Computed values

- InGaP₂ (Pmc2₁), (110)-oriented surface, 10.3 Å film: HSE06 theoretical lowest direct bandgap 2.083 eV [experiment: bulk Ga0.5In0.5P (alloy, F-43m): band gap 1.9 eV (298 K, direct, random alloy (disordered Ga/In))]
- In₅P₃As₂ (R3̄m), (112̄0)-oriented surface, 3.9 Å film: r2SCAN surface energy per unit area 0.50 J/m²
- TiNi₉Sb₂ (P4/mmm), point defect V_Ti×, 48-atom cell: PBEsol (remark: doubtful: the average over energy may be far from the value at the Fermi level itself, and can even change the other way) mean density of states in a window of roughly ±0.4 eV centred on E_F 0.699 states/eV per atom
- WGeSi (I4mm): LDA mean density of states in a window of roughly ±0.4 eV centred on E_F 0.211 states/eV per atom
- CsAuTe₂Se (C2/c), (001)-oriented surface, 11.4 Å film: EV93 VBM depth below vacuum 4.37 eV
- TaPdTe₅ (Cmcm), sheet, 1 layer: r2SCAN+D3(BJ) cleaving energy 0.41 J/m²
- strontium telluride (P6₃/mmc), (101̄0)-oriented surface, 11.9 Å film: r2SCAN electron affinity 3.11 eV [experiment: SrTe (Fm-3m): electron affinity 2.4 eV (temperature dependence of conductivity and thermionic emission)]
- Sr₂Pt₄Ga₃Sn (P4̄m2): HISS mean density of states in a window of roughly ±0.4 eV centred on E_F 0.363 states/eV per atom